Computed values

Crystal	Space group	Case	experiment	Theory	Volume per atom [Å³/atom]
Ag₅LiF₆	P3̄m1	-	-	SevenNet-0 (machine-learned potential)	14.1
Sn3Ge3N8	Pm	-2.25% biaxial strain in the (001) plane	-	PET-OMat-S (machine-learned potential)	14.2
LuSi₂NbO₈	I4̄m2	ε_biax = -3% in the (001) plane	-	GGA-PBEsol	10.3
PbTiO₃ (PTO)	P4mm	ε_biax = +2.4% in the (001) plane	unstrained PbTiO3 (P4mm): volume = 12.66 Å³/atom (90 K, diffraction)	r²SCAN	12.7
Sr₂IrO₄ (distrontium iridium tetroxide)	I4/mmm	-	Sr2IrO4 (I41/acd): volume = 13.89 Å³/atom (diffraction)	SevenNet-l3i5 (machine-learned potential)	14.3
MnFe₂Ni₉	P4/mmm	-	-	SevenNet-l3i5 (machine-learned potential)	11.1
ZnSnPAs	I212121	-	-	GGA-PBEsol	23.6
Sr2ZrSnO6	P4/mmm	at 8 GPa	-	MACE-MPA-0 (machine-learned potential)	13.6
rhombohedral Sb	R-3m	+3.6% biaxial strain in the (0001) plane	unstrained Sb (R-3m): volume = 30.21 Å³/atom (299 K, diffraction)	PET-OMat-S (machine-learned potential)	32.9
SnSiO₄	Pmn2₁	ε_biax = +1.5% in the (100) plane	-	rigid-ion Morse (force field)	10.3
wurtzite silicon carbide	-	-1.5% uniaxial strain parallel to [0001]	unstrained SiC (P63mc): volume = 10.34 Å³/atom (diffraction)	r²SCAN	10.2
GaB₂N₂Sb	Cm	-	-	rVV10	19.4
CrTiCN	Cm	pressurized to 1.5 GPa	-	GGA-PBEsol	8.9
TiNb₂CN₂	P3m1	-	-	LDA	10.3
MnFeCo₆	P4/mmm	-	-	MEAM (force field)	11.2
V₂NbN₃	P6̄	ε_biax = +2.25% in the (0001) plane	-	rSCAN	10.4